vdW-DF2 run on ordered In0.5Ga0.25Al0.25P in R3m, rhombohedral, +1.2% [11-20] uniaxial strain finished: CBM effective mass = 0.10 m_e
PBE+D3(BJ) run on S2 Te2 V1 Zr1 in P3m1, trigonal finished: atomic volume = 22.2 Å³ per atom
optB88-vdW run on hcp Ru in P63/mmc, -0.5% biaxial strain in the (0001) plane finished: density of states within about 0.2 eV of the Fermi energy = 0.820 states/eV per atom, average Fermi velocity = 6.793 10⁵ m/s, E_strained − E_unstrained = 1.275 meV/atom, average in-plane stress (tensile positive) = -3.241 GPa
PET-MAD-S 1.6 (machine-learned potential) run on Ga6 La1 in Pm-3m, cubic finished: atomic volume = 28.2 Å³ per atom
PET-MAD-S 1.6 (machine-learned potential) run on ordered LiTa0.5Nb0.5O3 in R-3, rhombohedral, -4.5% (11-20) biaxial strain finished: atomic volume = 9.9 Å³ per atom
PBEsol run on chalcopyrite MgSiP2 in I-42d, +0.8% uniaxial strain along [001] finished: atomic volume = 20.8 Å³ per atom [expt.: unstrained MgSiP2 (I-42d): volume = 20.65 Å³/atom (diffraction)]
optB88-vdW run on ordered Cd0.2Zn0.8S0.6Se0.4 in R3m, rhombohedral finished: CBM effective mass = 0.12 m_e
PBE run on Ba2SnTiO6 in P4/mmm, +1% uniaxial strain along [100] finished: theoretical E_g^dir = 1.880 eV
LDA run on ordered W0.5Mo0.5Se1.5Te0.5 in P3m1, trigonal finished: lowest zone-center optical phonon frequency (negative if imaginary) = 31.08 1/cm
AM05 run on Ti3Nb2Ru5 in P2/m, +0.8% uniaxial strain along [100] finished: density of states within about 0.2 eV of the Fermi energy = 0.728 states/eV per atom
LDA run on O4 Ti1 V1 in P2_1/c, monoclinic finished: minimum distance from O to its nearest neighbors = 1.878 angstrom, longest O–neighbour distance in the first coordination sphere = 1.948 angstrom
CHGNet 0.3.0 (machine-learned potential) run on FeCo3 in Pmm2, +0.5% biaxial strain in the (001) plane finished: atomic volume = 11.0 Å³ per atom
PET-OMat-S+D3(BJ) (machine-learned potential) run on S1 Se5 Sn2 Ti1 in P3m1, trigonal, +1.5% [11-20] uniaxial strain finished: E_strained − E_unstrained = 1.501 meV/atom, applied uniaxial stress (σ > 0 for tension) = 1.308 GPa
PBE+U run on HgCoF4 in Pbcn finished: atomic volume = 14.2 Å³ per atom
PBE run on elpasolite Cs2LiLaCl6 finished: lowest zone-center optical phonon frequency (negative if imaginary) = 17.36 1/cm, mean high-frequency relative permittivity = 2.840
PBEsol run on Se4 Sn1 V1, isolated sheet, +1.6% in-plane biaxial strain finished: density of states within about 0.2 eV of the Fermi energy = 0.464 states/eV per atom, E_strained − E_unstrained = 4.137 meV/atom, mean in-plane stress (σ_xx + σ_yy)/2 (negative in compression) = 1.167 N/m